DFT results

Calculations on CdHgS<sub>2</sub> [Pmc2<sub>1</sub>] with r²SCAN+D3(BJ)-ATM (remark: doubtful) yield a mean electronic relative permittivity of 7.031 and a long-wavelength refractive index (mean over directions) of 2.652. With r2SCAN meta-GGA, we obtain for GaB<sub>4</sub>As<sub>2</sub>P<sub>2</sub>Sb [P1] a mean distance from As to its 3 nearest neighbours of 2.096 Å. Calculations on TaNi3 [Pm-3m] with OFR2 yield a density of states within about 0.2 eV of the Fermi level of 1.946 states/eV per atom and a mean Fermi velocity of 1.382 10⁵ m/s. Calculations on CsKRb<sub>2</sub>Te<sub>2</sub> [P-3m1] with DFT-LDA yield a hole mass (harmonic mean over directions) of 0.453 m_e. In the lab, unstrained YNbO4 (monoclinic fergusonite, C2/c) shows a band gap of 4.55 eV (powder, UV-vis diffuse reflectance). Calculations on scheelite YNbO<sub>4</sub> (uniaxial [001] strain of -1.5%) with HSE06 hybrid DFT yield a calculated smallest direct gap of 5.604 eV. With DFT-LDA, we obtain for La<sub>2</sub>CoGa [R3m] a volume of 23 Å³ per atom. With PET-OMat-S (machine-learned potential), we obtain for TaNbPd<sub>2</sub> [P4/mmm] (remark: without LO-TO splitting) a highest zone-center phonon of 212 cm⁻¹. With OFR2, we obtain for Hf2SiGe [Pmn21] a calculated band gap of 0.0 eV.